Computed values

At the HSE06@PBE level, Ba3AsPO8 [R3m] (+4.5% uniaxial strain along [0001], other dimensions held) shows a calculated smallest direct gap of 6.293 eV.
According to r2SCAN+D3(BJ), SrPbAsI [Pmm2, #25] has a calculated smallest direct gap of 1.356 eV.
At the LDA level, ordered In0.5Al0.5GaO3 [Cm, #8] (uniaxial [100] strain of +3.6%) shows a calculated smallest direct gap of 2.067 eV.
As measured, ZrO2 (tetragonal, P42/nmc) has a smallest direct gap of 5.87 eV (film, nanostructure, 5 nm layers in Al2O3 nanolaminate, Al2O3 absorption subtracted, optical transmission and reflection). At the PBEsol+U level, t-ZrO2 shows a calculated smallest direct gap of 4.123 eV.
Experiment gives unstrained BaTiO3 (tetragonal, P4mm) a smallest direct gap of 3.05 eV (single crystal, 298 K, from k^2 extrapolation, optical absorption edge). According to PBE, BaTiO3 [Amm2, #38] (-2.4% (001) biaxial strain) has a calculated smallest direct gap of 2.751 eV.
According to GFN1-xTB (tight binding), 2H-Si0.5Ge0.5 (+2.4% (11-20) biaxial strain) has a calculated smallest direct gap of 1.002 eV.
Measurements on In0.75Al0.25P (alloy, P63mc) find a band gap of 2.05 eV (nanostructure, 300 K, cathodoluminescence). At the HSE06 level, ordered In0.75Al0.25P [Pmm2, #25] shows a calculated smallest direct gap of 1.634 eV.
At the HSE06+D3(BJ) level, ordered Rb0.5Na0.5PbCl3 [P4/mmm, #123] (at a pressure of 3 GPa) shows a calculated smallest direct gap of 2.047 eV.
According to PBE, PbHgS2 [R3m, #160] has a calculated smallest direct gap of 1.066 eV.
In experiments on BN (hexagonal (h-BN), P63/mmc), the smallest direct gap is 6.4 eV (film, 300 K, photocurrent spectroscopy). According to GW (G0W0 from PBEsol), BN [P63/mmc, #194] (starting from the NiAs-type structure) has a calculated smallest direct gap of 5.983 eV.
According to B3LYP, Na2La2Si3O10 [I4/mmm, #139] has a calculated smallest direct gap of 5.740 eV.
In experiments on Cd0.5Zn0.5S0.5Se0.5 (wurtzite, P63mc), the band gap is 2.43 eV (film, 300 K, optical transmission). According to HSE06@PBE, ordered Cd0.5Zn0.5S0.5Se0.5 [P3m1, #156] (at the lattice parameters of MgZnSSe) has a calculated smallest direct gap of 1.976 eV.